Cd5SeTe4 (R3m), -2% isotropic strain within the (0001) plane / r2SCAN0 / calculated Eg^dir 2.079 eV / ΔE vs. the undeformed cell 6.722 meV atom⁻¹ / average in-plane stress (tensile positive) -1.632 GPa; vs experiment: unstrained Cd5SeTe4 (alloy, F-43m): band gap = 1.43 eV (photoluminescence)
Li7O2Cl3 (I4/mmm), 6 GPa / r²SCAN / frequency of the lowest Γ-point optical mode (negative values denote imaginary frequencies) 118.1 cm-1 / average ε∞ 3.007 / isotropically averaged refractive index n(λ → ∞) 1.734 / ne − no -0.003
Cs2H2SSe (Pm) / HSE / calculated Eg^dir 3.932 eV
strontium oxide (P63/mmc), wurtzite input cell / GGA-PBEsol / ΔE relative to the B1 phase 73.88 meV atom⁻¹